Simulation summary

Ga2Al6P6S3 (Cmc21) / r²SCANh (remark: without LO-TO splitting) / top optical phonon: 536 cm-1
Ti2O3 (Pbca) / r²SCAN+U (remark: without LO-TO splitting) / top optical phonon: 708 cm-1; vs measured: Ti2O3 (R-3c): highest zone-centre phonon = 564 cm⁻¹ (298 K, Eg mode, Raman)
AgCl (P6_3/mmc) / r²SCAN (remark: without LO-TO splitting) / top optical phonon: 175 cm-1; vs measured: AgCl (Fm-3m): highest zone-centre phonon = 105 cm⁻¹ (290 K, far-infrared reflection)
Li2Sn2Te3 (R-3m) / r²SCAN+rVV10 (remark: without LO-TO splitting) / top optical phonon: 293 cm-1
BaSrSiO3(CN2) (R3c) / PBE0 (remark: without LO-TO splitting) / top optical phonon: 2203 cm-1
AgBi2InS5 (C2/m) / r²SCAN (remark: without LO-TO splitting) / top optical phonon: 321 cm-1
Al2SiTe (I-42d) / HSE06+D3 (remark: without LO-TO splitting) / top optical phonon: 495 cm-1
Gd2W4O15 (P21/c) / r²SCAN (remark: without LO-TO splitting) / top optical phonon: 1008 cm-1
MnTaNbO6 (P21212) / r²SCAN+U (remark: without LO-TO splitting) / top optical phonon: 869 cm-1
In4GeS4 (Pa-3) / r²SCANh (remark: without LO-TO splitting) / top optical phonon: 334 cm-1
ZnGa2SiAs4 (I-42m) / r²SCANh (remark: without LO-TO splitting) / top optical phonon: 393 cm-1
HfSi2O6 (C2) / r²SCAN (remark: without LO-TO splitting) / top optical phonon: 1091 cm-1
LaAlN2 (I-42d) / r²SCAN (remark: without LO-TO splitting) / top optical phonon: 694 cm-1
ScAl3N4 (Pmn21) / r²SCAN (remark: without LO-TO splitting) / top optical phonon: 781 cm-1
α-ZnP2 / r²SCANh (remark: without LO-TO splitting) / top optical phonon: 491 cm-1
Li7I8 (C2/m) / r²SCAN+D4 (remark: without LO-TO splitting) / top optical phonon: 280 cm-1
Ti3SnO8 (Pm) / B3LYP (remark: without LO-TO splitting) / top optical phonon: 829 cm-1
CaPbTi2O6 (Pmn2_1) / r²SCANh (remark: without LO-TO splitting) / top optical phonon: 827 cm-1
RbSc2TaO6 (R-3) / PBE0 (remark: without LO-TO splitting) / top optical phonon: 723 cm-1
sulvanite Cu3NbTe4 / r²SCANh (remark: without LO-TO splitting) / top optical phonon: 267 cm-1
ZnSi2O5 (Cccm) / r²SCAN (remark: without LO-TO splitting) / top optical phonon: 1201 cm-1
CaZn2Ti2Ta2O12 (R-3) / HSE (remark: without LO-TO splitting) / top optical phonon: 777 cm-1
palmierite-type Sr3V2O8 / HSE (remark: without LO-TO splitting) / top optical phonon: 926 cm-1
Sc(C2H3O2)(OCN)F (P1) / HSE (remark: without LO-TO splitting) / top optical phonon: 3193 cm-1